Simulation summary

| formula | space group | system | theory | remark | result | expt. |
|---|---|---|---|---|---|---|
| pyrite-type CdSe2 | Pa-3 | - | HSE06@PBE | - | theoretical largest spacing between adjacent energy levels near the Fermi level 1.369 eV; theoretical ε(lowest unoccupied) − ε(highest occupied) 1.369 eV | - |
| zincblende SiGe | F-43m | tin-for-germanium substitution, 1 in 16 | GFN1-xTB (tight binding) | - | theoretical largest spacing between adjacent energy levels near the Fermi level 0.245 eV; theoretical ε(lowest unoccupied) − ε(highest occupied) 0.245 eV | Si0.5Ge0.5 (alloy, amorphous): optical gap 1.45 eV (film, hydrogenated a-Si,Ge:H, about 50 at.% Ge, glow discharge, Tauc plot) |
| LiNaAg2O2 | C2/c | neutral Na-on-Li antisite, 24-atom cell | DFT-r2SCAN | - | theoretical largest spacing between adjacent energy levels near the Fermi level 1.335 eV; theoretical ε(lowest unoccupied) − ε(highest occupied) 1.335 eV | - |
| demicheleite-(Cl) (BiSCl) | Pnma | - | HSE06@PBE | - | theoretical largest spacing between adjacent energy levels near the Fermi level 2.426 eV; theoretical ε(lowest unoccupied) − ε(highest occupied) 2.426 eV | band gap 1.89 eV (SbSI type) |
| wurtzite CdSe | P63mc | P substituting for Se, 1 in 18 | DFT-HSE06 | - | theoretical largest spacing between adjacent energy levels near the Fermi level 1.224 eV; theoretical ε(lowest unoccupied) − ε(highest occupied) 0.104 eV; largest atomic spin magnetic moment 0.156 μ_B | undoped CdSe (P63mc): band gap 1.7 eV (300 K) |
| zincblende SnC | F-43m | boron-for-tin substitution, 25% B | HSEsol | - | theoretical largest spacing between adjacent energy levels near the Fermi level 1.665 eV; theoretical ε(lowest unoccupied) − ε(highest occupied) 0.000 eV | - |
| Mo4Te3S5 | P1 | - | HSE06@PBE | - | theoretical largest spacing between adjacent energy levels near the Fermi level 1.038 eV; theoretical ε(lowest unoccupied) − ε(highest occupied) 1.038 eV | - |
| HfGeO4 | Cmmm | fluorine-for-oxygen substitution (next to 1 Ge and 2 Hf), under -0.8% of biaxial strain in the (010) plane (on the ordered crystal's own axes), 25% F | DFT-PBE | - | theoretical largest spacing between adjacent energy levels near the Fermi level 1.916 eV; theoretical ε(lowest unoccupied) − ε(highest occupied) 0.000 eV | - |
| delafossite LuAgO2 | R-3m | Na substituting for Ag, 1 in 7 | HSE06@PBE | - | theoretical largest spacing between adjacent energy levels near the Fermi level 3.678 eV; theoretical ε(lowest unoccupied) − ε(highest occupied) 3.678 eV | - |
| WS2 | - | free-standing 2D crystal | DFT-HSE06 | - | theoretical largest spacing between adjacent energy levels near the Fermi level 2.635 eV; theoretical ε(lowest unoccupied) − ε(highest occupied) 2.635 eV | - |
| 9R-ZnS | R3m | neutral oxygen interstitial, 24-atom cell | HSE06@PBE | - | theoretical largest spacing between adjacent energy levels near the Fermi level 3.171 eV; theoretical ε(lowest unoccupied) − ε(highest occupied) 3.171 eV | undoped ZnS (sphalerite, F-43m): band gap 3.7 eV (0 K) |
| GaP | R-3m | neutral phosphorus vacancy, 28-atom cell | DFT (LDA) | - | theoretical largest spacing between adjacent energy levels near the Fermi level 0.483 eV; theoretical ε(lowest unoccupied) − ε(highest occupied) 0.000 eV | undoped GaP (phase not stated): band gap 2.26 eV (near room temperature) |
| CdZnTe2 | P-4m2 | neutral cadmium vacancy, 32-atom cell | DFT-PBEsol | doubtful: the moment doesn't fit the electron count, so bands are partly filled on this k-mesh | theoretical largest spacing between adjacent energy levels near the Fermi level 0.916 eV; theoretical ε(lowest unoccupied) − ε(highest occupied) 0.000 eV | - |
| InGa3SeS3 | P3m1 | neutral indium antisite on the gallium site (site 1 of 3), 32-atom cell | PBE+D3(BJ) | - | theoretical largest spacing between adjacent energy levels near the Fermi level 1.082 eV; theoretical ε(lowest unoccupied) − ε(highest occupied) 1.082 eV | - |
| TlPbI3 | Cmcm | - | DFT-r2SCAN | - | theoretical largest spacing between adjacent energy levels near the Fermi level 2.529 eV; theoretical ε(lowest unoccupied) − ε(highest occupied) 2.529 eV | band gap 2.17 eV (single crystal, UV-vis-IR absorption spectroscopy) |
| In3AlO6 | R3 | mercury-for-indium substitution (site 3 of 3), 1 in 12 | DFT-PBE | - | theoretical largest spacing between adjacent energy levels near the Fermi level 1.198 eV; theoretical ε(lowest unoccupied) − ε(highest occupied) 0.000 eV | - |
| HfZrSi2O8 | I-4 | - | DFT-r2SCAN | - | theoretical largest spacing between adjacent energy levels near the Fermi level 4.920 eV; theoretical ε(lowest unoccupied) − ε(highest occupied) 4.920 eV | - |
| 4H-GeC | P63mc | under -2% of biaxial strain in the (0001) plane | GFN1-xTB (tight binding) | - | theoretical largest spacing between adjacent energy levels near the Fermi level 3.189 eV; theoretical ε(lowest unoccupied) − ε(highest occupied) 3.189 eV | - |
| K2TaNbO6 | Pm | neutral oxygen vacancy (site 5 of 5), 30-atom cell | DFT-PBEsol | - | theoretical largest spacing between adjacent energy levels near the Fermi level 1.879 eV; theoretical ε(lowest unoccupied) − ε(highest occupied) 0.000 eV | undoped KTa0.5Nb0.5O3 (alloy): band gap 3.6 eV |
| GeSi2 | P1 | tin-for-germanium substitution (site 4 of 4), 1 in 12 | HSE06@PBE | - | theoretical largest spacing between adjacent energy levels near the Fermi level 1.056 eV; theoretical ε(lowest unoccupied) − ε(highest occupied) 1.056 eV | - |
| SiC | P3m1 | boron-for-carbon substitution (site 4 of 5), 1 in 20 | revPBE | - | theoretical largest spacing between adjacent energy levels near the Fermi level 1.260 eV; theoretical ε(lowest unoccupied) − ε(highest occupied) 0.000 eV | undoped SiC (phase not stated): band gap 2.3 eV (298 K, one of two polymorphs) |
| baddeleyite-type NbNO | - | fluorine-for-oxygen substitution, 1 in 8 | DFT-PBEsol | - | theoretical largest spacing between adjacent energy levels near the Fermi level 1.558 eV; theoretical ε(lowest unoccupied) − ε(highest occupied) 0.000 eV | NbNO (P21/c): band gap 2.1 eV (film) |
| HfZr2TiO8 | I-4 | neutral oxygen vacancy (3-fold site), 24-atom cell | DFT-PBEsol | - | theoretical largest spacing between adjacent energy levels near the Fermi level 2.326 eV; theoretical ε(lowest unoccupied) − ε(highest occupied) 0.487 eV | - |
| Al3GaN4 | Pm-3m | neutral nitrogen antisite on the aluminum site, 32-atom cell | PBE+D3(BJ) | - | theoretical largest spacing between adjacent energy levels near the Fermi level 1.103 eV; theoretical ε(lowest unoccupied) − ε(highest occupied) 1.103 eV | Al0.75Ga0.25N (alloy, wurtzite, P63mc): band gap 5.25 eV (film, 300 K, deep-UV photoluminescence) |
| GeSi5N8 | I-4 | neutral Si vacancy (site 2 of 2), 28-atom cell | DFT-HSE06 | - | theoretical largest spacing between adjacent energy levels near the Fermi level 2.586 eV; theoretical ε(lowest unoccupied) − ε(highest occupied) 1.352 eV; total magnetic moment per cell 4 μ_B; largest atomic spin magnetic moment 0.513 μ_B | - |
| PbFCl-type SrFCl | - | - | DFT-PBEsol | - | theoretical largest spacing between adjacent energy levels near the Fermi level 5.729 eV; theoretical ε(lowest unoccupied) − ε(highest occupied) 5.729 eV | - |
| Ga5AlP5As | Pm | - | DFT-PBE | - | theoretical largest spacing between adjacent energy levels near the Fermi level 1.399 eV; theoretical ε(lowest unoccupied) − ε(highest occupied) 1.399 eV | - |
| GaAlAs2 | P3m1 | - | DFT-r2SCAN | - | theoretical largest spacing between adjacent energy levels near the Fermi level 1.337 eV; theoretical ε(lowest unoccupied) − ε(highest occupied) 1.337 eV | - |
| Li2GaAlGe2 | R3m | neutral aluminum antisite on the gallium site, 24-atom cell | HSE03 | - | theoretical largest spacing between adjacent energy levels near the Fermi level 0.371 eV; theoretical ε(lowest unoccupied) − ε(highest occupied) 0.371 eV | - |
| GaSe | P-6m2 | neutral Se vacancy (site 1 of 2), 32-atom cell | PBE+D3 | - | theoretical largest spacing between adjacent energy levels near the Fermi level 0.331 eV; theoretical ε(lowest unoccupied) − ε(highest occupied) 0.212 eV | undoped GaSe (P-6m2): band gap 2.0 eV (300 K) |
| GeSiC2 | P-4m2 | indium-for-germanium substitution, 1 in 8 | DFT-HSE06 | - | theoretical largest spacing between adjacent energy levels near the Fermi level 2.050 eV; theoretical ε(lowest unoccupied) − ε(highest occupied) 0.000 eV | - |
| Sc3InN4 | P4/mmm | - | DFT-HSE06 | - | theoretical largest spacing between adjacent energy levels near the Fermi level 1.384 eV; theoretical ε(lowest unoccupied) − ε(highest occupied) 1.384 eV | - |